First-principles data

Calculations on Y3C2 (space group P-3m1, #164) with MACE-MPA-0 (machine-learned potential) yield an atomic volume of 21.3 Å^3/atom.

With PBEsol, we obtain for RhPt3 (space group Pm-3m) an atomic volume of 14.6 Å^3/atom.

Calculations on HP1-SiS2 (space group P2_1/c, #14) with PET-OMAD-S+D3(BJ) (machine-learned potential) yield an atomic volume of 20.9 Å^3/atom. In the lab, SiS2 (I-42d) shows a volume of 21.34 Å³/atom (diffraction).

Calculations on MgAlIn2 (space group I-4m2, #119) (+3% biaxial strain in the (001) plane) with MACE-MPA-0 (machine-learned potential) yield an atomic volume of 23.5 Å^3/atom.

With SCAN, we obtain for Ta3Ti2CN4 (space group P-6m2, #187) an atomic volume of 10.5 Å^3/atom.

Calculations on AlB2-type YSi2 (+0.8% uniaxial strain along [0001]) with LDA yield an atomic volume of 18.1 Å^3/atom. When unstrained YSi2 (P6/mmm) is measured, the volume is 17.53 Å³/atom (diffraction).

Calculations on Ge7Sn3 (space group Imm2, #44) with PBEsol yield an atomic volume of 26.3 Å^3/atom.

With PET-OMat-S (machine-learned potential), we obtain for NbV5 (space group C2/m) an atomic volume of 14.3 Å^3/atom.

With PBEsol, we obtain for CaF2 (space group P4_2/mnm, #136) an atomic volume of 15.7 Å^3/atom. In the lab, CaF2 (Fm-3m) shows a volume of 13.58 Å³/atom (diffraction).

Calculations on Mg5Cu3 (space group Cmmm, #65) with r2SCAN yield an atomic volume of 16.7 Å^3/atom.

Calculations on Cu4AgAl5 (space group P4/mmm) with PBEsol yield an atomic volume of 13.7 Å^3/atom.

With r2SCAN, we obtain for K2InI5 (space group C2, #5) an atomic volume of 50.3 Å^3/atom.